At the r²SCAN level, the neutral Ga<sub>P</sub> defect (next to 2 B) in orthorhombic InGaBP<sub>3</sub> [Imm2] (30-atom host supercell) shows a calculated largest spacing between adjacent energy levels near the Fermi level of 0.447 eV and a calculated energy gap between occupied and unoccupied states of 0.447 eV.
According to r²SCAN, Ag substituting for Au in FrAu3Se2 [P-3m1] (1 in 18) has a calculated largest spacing between adjacent energy levels near the Fermi level of 2.244 eV and a calculated energy gap between occupied and unoccupied states of 2.244 eV.
According to r²SCAN, As substituting for O (next to 1 Sn and 2 Ti) in Sn2TiO4 [P42/mbc] (1 in 16) has a calculated largest spacing between adjacent energy levels near the Fermi level of 0.211 eV and a calculated energy gap between occupied and unoccupied states of 0.076 eV. Experimentally, Sn2TiO4 (P42/mbc) has an optical gap of 1.5 eV (roughly, the onset of the photovoltage, at an unstated temperature, by surface photovoltage spectroscopy, on a powder).
At the HSE06 level, the neutral Vac<sub>Ge</sub> defect (5-fold site) in monoclinic ZrTiGe<sub>2</sub>O<sub>8</sub> [Cm] (36-atom host supercell) (remark: doubtful) shows a calculated largest spacing between adjacent energy levels near the Fermi level of 2.107 eV.